DFT results

PET-OMat-S (machine-learned potential) gives the scandium tantalum hydride ScTaH2 [Pmmm] (+0.75% isotropic strain within the (001) plane) a volume of 12 Å3/atom.
r2SCAN+D3(BJ) gives GaS [P-6m2] (+1.5% biaxial strain in the (0001) plane) a volume of 22 Å3/atom. Measurements on unstrained GaS (P63/mmc) find a volume of 21.57 Å³/atom (diffraction).
DFT-PBE gives Al4P2AsSb [Pmm2] a volume of 24 Å3/atom.
PET-OMat-S+D3(BJ) (machine-learned potential) predicts that the barium hafnium zirconium sulfide Ba4Hf3ZrS12 [P-1] (-1% uniaxial strain parallel to [001]) has a volume of 24 Å3/atom.
DFT-PBE gives the barium strontium hafnium oxide BaSrHf2O6 [Fm-3m] a volume of 15 Å3/atom.
MACE-MPA-0+D3(BJ) (machine-learned potential) gives the indium gallium aluminum oxide In2GaAlO6 [Cm] (+0.5% isotropic strain within the (100) plane) a volume of 12 Å3/atom.
DFT (r2SCAN) predicts that the aluminum tantalum oxide AlTaO4 [Cmc21] (+0.75% isotropic strain within the (001) plane) has a volume of 12 Å3/atom. Experiment gives unstrained AlTaO4 (C2/m) a volume of 11.73 Å³/atom (diffraction).
PBE+D3(BJ) predicts that ordered Si0.25Ge0.75O2 [Immm] has a volume of 9 Å3/atom.
DFT (LDA) predicts that ordered Ta1.5Nb1.5C2 [P3m1] has a volume of 13 Å3/atom.
DFT-PBE predicts that the magnesium copper oxide Mg3Cu2O5 [I4/mmm] has a volume of 10 Å3/atom.
DFT-PBE predicts that Al3P2As [P3m1] has a volume of 22 Å3/atom.
DFT-PBEsol predicts that ordered Cd0.4Zn0.6S [R3m] (+2.4% isotropic strain within the (0001) plane) has a volume of 22 Å3/atom.
rev-vdW-DF2 predicts that ordered CdTe0.5Se0.5 [P4mm] has a volume of 28 Å3/atom.
PBEsol+D3(BJ) predicts that zinc-blende GaBi (-0.8% uniaxial strain parallel to [001]) has a volume of 30 Å3/atom.
DFT-PBEsol predicts that Ag11CuSn4 [Amm2] (+2.4% biaxial strain in the (001) plane) has a volume of 18 Å3/atom.
DFT-PBEsol gives CdHgSTe [R3m] a volume of 30 Å3/atom.
DFT (LDA) predicts that the cadmium mercury zinc sulfide CdHgZnS3 [P3m1] has a volume of 23 Å3/atom.
Stillinger-Weber (force field) gives ordered ZnS0.5Se0.5 [Pmc21] a volume of 21 Å3/atom.
PET-MAD-S 1.6 (machine-learned potential) predicts that GaAlNAs [P3m1] (+0.8% biaxial strain in the (0001) plane) has a volume of 16 Å3/atom.
DFT-PBEsol predicts that Cs2AuCoF6 [Fm-3m] (remark: doubtful) has a volume of 16 Å3/atom.
DFT-PBEsol gives intermetallic Mg2PdZn [P4/mmm] (-3% uniaxial strain parallel to [110]) a volume of 16 Å3/atom.
DFT-PBE gives rock-salt SnSe a volume of 28 Å3/atom. As measured, it has a volume of 27.27 Å³/atom (diffraction).
DFT-PBEsol predicts that Hf2Co12P7 [P-6] has a volume of 11 Å3/atom.
PET-MAD-S 1.6 (machine-learned potential) gives WMoCSi [P3m1] (-1% biaxial strain in the (0001) plane) a volume of 12 Å3/atom.
DFT-PBE predicts that Sn2GeSiO8 [Pm] (+1.5% isotropic strain within the (001) plane) has a volume of 11 Å3/atom.
DFT (r2SCAN) gives vacancy-ordered double perovskite Cs2SnCl6 [Fm-3m] a volume of 32 Å3/atom. Measurements on Cs2SnCl6 (Fm-3m) find a volume of 30.77 Å³/atom (diffraction).
DFT-PBE predicts that ordered Hg0.5Zn0.5Te [P-4m2] has a volume of 33 Å3/atom.
DFT-PBE predicts that intermetallic NiPt [R-3m] (at 1.5 gigapascals) has a volume of 13 Å3/atom.
LAK predicts that CrTiCN [Cm] (+1.2% uniaxial strain parallel to [010]) has a volume of 10 Å3/atom.
DFT-PBEsol predicts that LiLaW2Se8 [I-4] has a volume of 26 Å3/atom.
DFT-PBEsol predicts that the niobium zirconium nitride NbZrN2 [P-6m2] has a volume of 11 Å3/atom.
revTPSS gives WRu4Ir [Amm2] (-3.6% uniaxial strain along [100]) a volume of 14 Å3/atom.